DFT results

TaRu2Pt (space group C2/m) | HSE03 | calculated band gap 0.00 eV
YGa4AlN6 (space group P3m1) | LAK | volume 12.6 Å³ per atom
KAg2VO4 (space group I-42m) | AM05 | volume 15.2 Å³ per atom
Ru3LiSi2 (space group P4/mmm), on the lattice of Ru3ZnSi2 | SCAN | calculated band gap 0.00 eV
HfCu3 (space group Pm-3m, cubic) | r2SCAN meta-GGA (remark: doubtful) | lowest optical phonon at the zone centre (negative if imaginary) 71.43 cm⁻¹
Na2HfBr6 (space group C2/m, monoclinic) | DFT (PBEsol) (remark: without LO-TO splitting) | top optical phonon 198 cm⁻¹
MnFe7N2 (space group I4/mmm, tetragonal) | DFT (PBEsol) (remark: not the ground state; doubtful: two programs disagree under PBEsol) | volume 10.1 Å³ per atom
magnesium germanium nitride (space group R3m, rhombohedral), +2% isotropic strain within the (10-10) plane | PBEsol on HSE06 bands with spin–orbit coupling | electron mobility at 300 K (mean over directions) 786.5 cm²/(V s) | electron mobility at 300 K (in the strained plane, on average) 755.7 cm²/(V s) | electron mobility at 300 K (normal to the strained plane) 847.9 cm²/(V s) | hole mobility at 300 K (mean over directions) 16.35 cm²/(V s) | hole mobility at 300 K (in the strained plane, on average) 4.757 cm²/(V s) | hole mobility at 300 K (normal to the strained plane) 39.55 cm²/(V s)
CdZn5S4Te2 (space group P3m1) | SevenNet-0 (machine-learned potential) | energy of formation -0.62 eV per atom
Ba2ScBiO6 (space group Fm-3m, cubic) | DFT (PBEsol) | bulk modulus 136 GPa
BaMgS2 (space group Pnma, orthorhombic) | TASK | calculated band gap 3.87 eV
VPt2Al (space group Fm-3m) | r2SCAN meta-GGA | volume 14.8 Å³ per atom
ordered PbS0.4Se0.4Te0.2 (space group R3m, rhombohedral), uniaxial strain ε = +2% along [0001] | MACE-MPA-0 (machine-learned potential) | volume 30.2 Å³ per atom
MgCd2Cl6 (space group C2/m, monoclinic) | PET-OMat-S+D3(BJ) (machine-learned potential) | energy of formation -1.61 eV per atom
ordered SrCaMgSb0.5As0.5P (space group Cm, monoclinic) | SOGGA | mean electron mass 0.30 electron masses
CuAl2Se3Br (space group Cm, monoclinic) | DFT (PBEsol) (remark: doubtful) | hole mass (harmonic mean over directions) 0.829 m_e
cadmium(II) sulfide (space group P63mc, hexagonal), at 3 GPa | SevenNet-l3i5 (machine-learned potential) | volume 24.9 Å³ per atom [measured: CdS (F-43m) at ambient pressure: volume 24.81 Å³/atom (diffraction)]
Sr4N2HI (space group R-3m, rhombohedral), using the Ba4N2HI cell parameters | DFT (PBEsol) | static permittivity 39.4
Pd5Sn (space group C2/m, monoclinic), -1.5% isotropic strain within the (010) plane | OFR2 | density of states within about 0.2 eV of the Fermi level 0.655 states/eV per atom
pyrite-type GeN2 (space group Pa-3), at 15 GPa | DFT (PBEsol) | static permittivity 14.1
Ta2MoCr (space group Fm-3m, cubic) | PBEsol+SOC | density of states within about 0.2 eV of the Fermi level 0.841 states/eV per atom
Ti3SnC (space group Pm-3m, cubic) | HSE06 hybrid DFT (remark: doubtful: it includes the strain energy of another functional's geometry) | energy of formation -0.64 eV per atom
defect chalcopyrite zinc indium selenide | HSE06 hybrid DFT | calculated smallest direct gap 1.953 eV [measured: smallest direct gap 1.82 eV (thiogallate, 300 K, optical)]
Zr2Al3 (space group P4/m, tetragonal) | optB88-vdW | energy of formation -0.50 eV per atom [measured: Zr2Al3 (Fdd2): formation enthalpy -270 kJ/mol (Knudsen effusion)]